First-principles data

crystal  space group  system  theory  remark  result  expt.
TmFe4Ge2  P4_2/mnm  -  DFT-r2SCAN  -  enthalpy of formation -0.3 eV/atom  -
Bi$_{4}$SnTe$_{7}$  #164  -  r2SCAN+rVV10  -  computed bandgap energy 0.7 eV  -
LiNd$_{2}$Si$_{2}$(211) slab  #127  -  DFT-r2SCAN  -  surface energy γ 1.1 J/m^2  -
Nb$_{5}$Be$_{2}$Sb  #140  -  r2SCAN+rVV10  -  volumetric mass density 7.76 g/cm³; energy relative to competing phases 3 meV atom⁻¹; cohesive energy per atom 5.83 eV/atom; DOS at E$_{F}$ 0.55 per eV per atom  -
Zn$_{8}$In$_{8}$SbP$_{7}$S$_{8}$  #1  gap: HSE06, wavelength: 589, thickness: 500  r2SCAN with independent particles and HSE06's gap, where absorption reaches 1 per μm  -  optical absorption edge taken at α = 1 μm⁻¹ 1.58 eV  -
Tm2MoO6  C2/c  -  DFT-r2SCAN  4f moments left out  magnetic moment 0.0 μB/atom  -
Ta$_{3}$CAs  #63  nonmagnetic calculation  DFT-r2SCAN  -  volumetric mass density 14.28 g/cm³; cohesive energy per atom 7.39 eV/atom; DOS at E$_{F}$ 0.387 per eV per atom  -
Ba$_{2}$Rh$_{2}$Sn(001) slab  #71  -  DFT-r2SCAN  -  E$_{vac}$ − E$_{F}$ 1.6 eV  -
Cs$_{2}$NiAs$_{2}$  #63  -  DFT-r2SCAN  -  volumetric mass density 4.87 g/cm³; energy relative to competing phases -34 meV atom⁻¹; cohesive energy per atom 2.89 eV/atom  -
Zr3Mo8SiO32  P1  no spin  r2SCANh  -  volumetric mass density 4.68 g/cm³  -
CuHg$_{2}$Te$_{3}$(121) slab  #44  -  r2SCAN+rVV10  -  surface energy γ 0.4 J/m^2  -
half-Heusler lithium zinc phosphide  -  -  DFT-HSE06  -  computed smallest valence-to-conduction band separation at the same k-point 2.58 eV  -
B2 HfCo  Pm-3m  -  DFT-r2SCAN  -  incompressibility 151 GPa  -
Mg$_{16}$S$_{15}$Br  #217  -  r2SCANh  -  volumetric mass density 2.14 g/cm³; energy relative to competing phases 93 meV atom⁻¹  -
Sr$_{3}$Ga$_{2}$  #12  -  r2SCAN+rVV10  -  magnetic moment 0.0 μB/atom  -
FePd$_{15}$Cu$_{4}$  #123  -  DFT-r2SCAN  -  magnetic moment 0.0 μB/atom  -
pyrite-type CdSe2  Pa-3  gap: HSE06, wavelength: 589, thickness: 500  r2SCAN+rVV10 with independent particles and HSE06's gap  -  difference in optical absorption threshold between polarizations 0.00 eV; absorption coefficient at 589 nm 13.99 per μm; maximum theoretical power conversion efficiency (PCE) of a solar absorber layer 500 nm thick 23.0 %; electronic contribution to the relative permittivity at the independent-particle level 8.40  -
Mn$_{4}$Co$_{5}$Ga  #166  -  DFT-r2SCAN  -  modulus of elasticity in shear 98 GPa; elastic modulus 248 GPa  -
Ti$_{5}$NbMn$_{4}$(100) slab  #123  nonmagnetic calculation  DFT-r2SCAN  -  surface energy γ 2.6 J/m^2  -
CaRhIn4  Pmma  -  DFT-r2SCAN  -  modulus of elasticity in shear 38 GPa; elastic modulus 97 GPa  -
Ag$_{2}$CdSiSeS$_{3}$  #1  -  DFT-r2SCAN  -  magnetic moment 0.0 μB/atom  -
ordered HgSe$_{0.2}$S$_{0.8}$  #156  -  r2SCAN+rVV10  -  enthalpy of formation -0.2 eV/atom  -
1T-niobium ditelluride  #164  nonmagnetic calculation  r2SCAN+D4  -  volumetric mass density 7.01 g/cm³; DOS at E$_{F}$ 0.663 per eV per atom  NbTe2 (hexagonal): density 7.6 g/cm³ (298 K)
VSe7F48  R-3  -  HSE06+D3  -  cell volume per atom 15 Å³ per atom  -
lithium aluminum selenide  #33  -  DFT-HSE06  -  computed smallest valence-to-conduction band separation at the same k-point 4.22 eV  band gap 3.6 eV (powder, optical band gap)
beta-lead tellurite  -  neutral oxygen monovacancy  r2SCAN+rVV10  -  total magnetic moment change ΔM upon vacancy formation 0.00 μB  -
Mn$_{2}$ZnN  #63  -  DFT-r2SCAN  -  volumetric mass density 6.66 g/cm³; energy relative to competing phases 18 meV atom⁻¹; cohesive energy per atom 3.57 eV/atom; DOS at E$_{F}$ 0.30 per eV per atom  -
ScIn$_{2}$S$_{4}$  #74  -  r2SCAN+rVV10  -  magnetic moment 0.0 μB/atom  -
CaSn  #63  -  DFT-r2SCAN  -  enthalpy of formation -0.8 eV/atom  formation enthalpy -38 kcal/mol (298 K)
Fe$_{3}$Co$_{4}$Ga  #229  -  DFT-r2SCAN  -  largest atom-resolved magnetic moment 3.05 μB; saturation magnetic polarisation J$_{s}$ 1.89 T; absolute DOS spin polarization at E$_{F}$ 64 %; ferromagnetic stabilization energy relative to the lowest competing magnetic order 199 meV per magnetic atom  -
Mg$_{2}$Ag$_{5}$Cd(31-2) slab  #12  -  RPBE  relaxed again to a volume 10% larger than its try's  RPBE-calculated oxygen adsorption energy ΔE_O* 0.51 eV  -
ZrTa$_{2}$B$_{4}$(107) slab  #71  -  DFT-r2SCAN  -  E$_{vac}$ − E$_{F}$ 4.5 eV  -